Formula, Symmetry, System, Theory, Remark, Result, experimental value
Ti₄N, "Pm3̄m, no. 221", "substitutional F on the N site, F doping level: 25%", r²SCAN, -, density of states within about 0.4 eV of the Fermi energy 0.850 states/eV per atom, -
PtPd₂Cu, "Cmcm, no. 63", "(001) surface plane, 9.6 Å thick", PBEsol, -, E_vac − EF 5.4 eV, -
Ta₃Nb₄Rh, "P4/mmm, no. 123", "(110) surface plane, 4.6 Å thick", PBEsol, doubtful, density of states within about 0.2 eV of the Fermi energy 1.371 states/eV per atom, -
chalcopyrite ZnSnAs2, I-42d, -, HSEsol, -, atomic volume 25 Å³ per atom, volume 25.04 Å³/atom (diffraction)
Mg₇YZn₅, "C2, no. 5", "substitutional Cd on the Zn site (12-fold site), 1/10 substitution", SOGGA, -, substitution energy 0.0 eV, -
Cd₂GeAs₄, "Pnma, no. 62", "substitutional Au on the Cd site, 1/8 substitution", PET-OMAD-S+D3(BJ) (machine-learned potential), -, substitution energy 0.4 eV, -
Cd₅B₃O₉Cl, "Cm, no. 8", "neutral Cd vacancy (next to 2 Cl and 4 O), 36-site supercell, all Δμ = 0 relative to the elemental phases", rev-vdW-DF2, doubtful: it includes the strain energy of another functional's geometry, E_f 4.4 eV, -
Hf6ZrCN6, R3m, "neutral N vacancy (site 6 of 6), 42-atom cell, from the pure elements", PET-OMAD-S (machine-learned potential), -, E_f 3.4 eV, -
Mg2PdGa3, P63/mmc, "(10-10) surface, 9.0 Å film", GAM, -, density of states within about 0.2 eV of the Fermi energy 0.358 states/eV per atom, -
Nb3As2P, Imm2, "neutral Nb vacancy (site 2 of 4), 36-atom cell", BEEF-vdW, -, density of states within about 0.4 eV of the Fermi energy 0.485 states/eV per atom, -
Cu₂SnBr₆, -, "neutral Sn on the Cu site in a sheet, 36-atom host supercell", HSE06, -, EA 5.4 eV, -
CrB-type scandium monosilicide, "Cmcm, no. 63", -, PBEsol, -, density of states within about 0.4 eV of the Fermi energy 0.526 states/eV per atom, -